Calculated properties

- MoWS2Se2 in Pm, monoclinic, sheet, 2L: LDA (remark: doubtful) VBM depth below vacuum 6.01 eV
- Au2Mn(001) slab in I4/mmm, tetragonal, slab thickness = 8.6 Å: PBEsol surface energy γ 1.62 J/m^2
- MoN in P6_3/mmc, hexagonal, neutral V_N, supercell of 32 atoms: PBEsol electronic density of states near the Fermi level (within about 0.4 eV) 0.427 states/eV per atom
- Ge5SiC2(11-20) slab in P3m1, trigonal, slab thickness = 9.0 Å: PBE calculated energy gap 0.19 eV
- CdCl2 in R-3m, rhombohedral: HSE06@PBE calculated energy gap 4.71 eV [experimental value: band gap = 6.4 eV (single crystal, near-normal-incidence reflectance)]
- LaGe2NbO8 in I-4m2: PBEsol elastic stiffness constant C44 52.44 GPa, highest Gamma-point phonon wavenumber of the calculated cell 857.0 cm⁻¹, Poisson's ratio (Hill) 0.338, longitudinal wave velocity of the polycrystalline aggregate 6.836 km s⁻¹, transverse elastic wave velocity in the polycrystal 3.382 km s⁻¹, θ_D from the mean sound velocity 485.3 K
- Mg3Sc in Pm-3m, (111) surface, 7.8 Å film: PBEsol WF 3.72 eV
- ZrTa5C6 in P-3m1, neutral C interstitial, 36-atom cell: PBEsol electronic density of states near the Fermi level (within about 0.4 eV) 0.305 states/eV per atom
- NbTaHfC3 in I4mm, tetragonal, Mo_Nb, site fraction 1/5: PBE electronic density of states near the Fermi level (within about 0.4 eV) 0.319 states/eV per atom
- Li3N in P6/mmm, (10-10) surface, 18.8 Å film: PBEsol average nearest-neighbor distance 2.005 Å, shortest interatomic contact 1.925 Å
- Na3BN2 in P2_1/c, monoclinic, neutral B_i, supercell of 24 atoms: r²SCAN maximum atomic displacement in the host lattice 1.182 Å
- Ti2NbN3 in P-3m1: MACE-MPA-0 (machine-learned potential) atomic volume 10.0 Å³/atom
- HfTiN in Cmmm, neutral Ti-on-Hf antisite, 24-atom cell, from the pure elements: PBEsol formation energy E_f 0.10 eV
- Sn3S4Se2, sheet: HSE06@PBE (remark: doubtful) CBM depth below vacuum 4.70 eV
- Li3Cd in Fm-3m: LDA electronic density of states near the Fermi level (within about 0.2 eV) 0.422 states/eV per atom, Fermi velocity averaged over the Fermi surface 8.016 10⁵ m/s
- NbTiSi2(010) slab in Cmmm, orthorhombic, slab thickness = 4.5 Å: LDA electronic density of states near the Fermi level (within about 0.2 eV) 0.646 states/eV per atom